| Compound | Space group | System | Theory | Remark | Result | observed |
|---|---|---|---|---|---|---|
| 2H-ScCuO2 | P63/mmc, hexagonal | (10-10)-plane biaxial strain: +1.2% | rigid-ion Morse (force field) | without LO-TO splitting | highest optical phonon frequency at Γ 812 cm-1 | - |
| LiAsF6 | R-3, rhombohedral | (0001)-plane biaxial strain: -0.8% | r2SCAN | doubtful: the pseudopotential, basis or grid may have caused an error | density ρ 3.661 g cm⁻³ | - |
| LiZnPO4 | Pnma | - | SevenNet-0 (machine-learned potential) | - | atomic volume 10.5 Å3/atom | LiZnPO4 (Cc): volume 12.02 Å³/atom (diffraction) |
| ZrMo3Fe3Si6 | Cmm2, orthorhombic | - | AM05 | not the ground state | density of states within about 0.4 eV of the Fermi energy 0.692 states/eV per atom; spin polarization near E_F -15.44 %; largest local magnetic moment (spin contribution) 1.961 μ_B | - |
| HfSi2O6 | C222 | +1.8% shear strain between [100] and [010] | PBE | doubtful | harmonic average of the effective mass of holes over crystal directions 2.009 m_e | - |
| chalcopyrite ZnSiAs2 | I-42d | - | mBJ | - | CBM effective mass 0.38 m_e | - |
| Ca7Fe4Pb13 | P4/m, tetragonal | - | PBE | - | largest local magnetic moment (spin contribution) 2.280 μ_B | - |
| CdSn3O4 | - | nanosheet | LDA | - | theoretical minimum direct energy gap 1.722 eV | - |
| ordered In0.75Ga0.25Te | I-42m, tetragonal | - | LDA | - | atomic volume 29.1 Å3/atom | - |
| ScPb2AsO6 | Imm2, orthorhombic | - | MACE-MPA-0+D3(BJ) (machine-learned potential) | doubtful | heat of formation -2.01 eV/atom | - |
| Cd2AsCl | R3m, rhombohedral | - | PBE+D3(BJ) | - | atomic volume 29.2 Å3/atom | - |
| Al2PAs | R3m | - | BLYP | - | atomic volume 23.0 Å3/atom | - |